First-principles data

Compound  Symmetry  Case  Functional  Remark  Result  observed
MnCo3  P63/mmc  -  BLYP+SOC  doubtful  near-Fermi-level density of states (DOS, window half-width ≈ 0.2 eV) 1.369 states/eV per atom; maximum spin magnetic moment on a single atom 1.761 μ_B; maximum magnitude of the site-projected orbital moment 0.025 μ_B  Co0.75Mn0.25 (alloy, Fm-3m): ordered moment 0.6 μB (for Co, average moment)
TaFeGa5  P4/mmm, No. 123  -  PBEsol  -  near-Fermi-level density of states (DOS, window half-width ≈ 0.2 eV) 0.516 states/eV per atom  -
FeMn3Ni3  R3m, No. 160  +1.6% strain along the [0001] axis, no transverse cell relaxation  LDA  -  near-Fermi-level density of states (DOS, window half-width ≈ 0.2 eV) 1.547 states/eV per atom  -
MgMnSi  P4/nmm, No. 129  +1.2% strain applied along the [001] axis  HSE06  -  near-Fermi-level density of states (DOS, window half-width ≈ 0.2 eV) 0.294 states/eV per atom; degree of spin polarisation around EF 8.46 %; maximum spin magnetic moment on a single atom 3.362 μ_B  -
ordered Mo0.5W2.5Ta  Pm, No. 6  -  PBEsol  -  near-Fermi-level density of states (DOS, window half-width ≈ 0.2 eV) 0.379 states/eV per atom  -
Co3NiAl2  Cm, No. 8  -  optB88-vdW  -  near-Fermi-level density of states (DOS, window half-width ≈ 0.2 eV) 1.131 states/eV per atom; degree of spin polarisation around EF -25.53 %; maximum spin magnetic moment on a single atom 0.832 μ_B  -
ikunolite (Bi4S3)  R-3m  -  r2SCAN  -  near-Fermi-level density of states (DOS, window half-width ≈ 0.2 eV) 0.150 states/eV per atom  -
V3In  P4/mmm, No. 123  -  HSE06  -  near-Fermi-level density of states (DOS, window half-width ≈ 0.2 eV) 0.442 states/eV per atom; mean Fermi velocity ⟨vF⟩ 2.854 10⁵ m/s; modulus of rigidity (Hill average) 75.30 GPa; polycrystalline Young's modulus (Hill) 194.8 GPa; elastic stiffness c11 284.3 GPa; elastic stiffness c12 96.59 GPa  -
Ba2SrIrSe6  Fm-3m, No. 225  -  BLYP  -  near-Fermi-level density of states (DOS, window half-width ≈ 0.2 eV) 1.397 states/eV per atom  -
ScAgLi2  Fm-3m  -  WC  -  near-Fermi-level density of states (DOS, window half-width ≈ 0.2 eV) 1.305 states/eV per atom; mean Fermi velocity ⟨vF⟩ 2.602 10⁵ m/s  -
AgZn5  F-43m, No. 216  -  PBEsol  -  near-Fermi-level density of states (DOS, window half-width ≈ 0.2 eV) 0.295 states/eV per atom  -
Sn4HgSeTe4  I4mm, No. 107  shear strain of +3% between the [110] and [001] directions  r2SCAN+rVV10  -  near-Fermi-level density of states (DOS, window half-width ≈ 0.2 eV) 0.258 states/eV per atom  -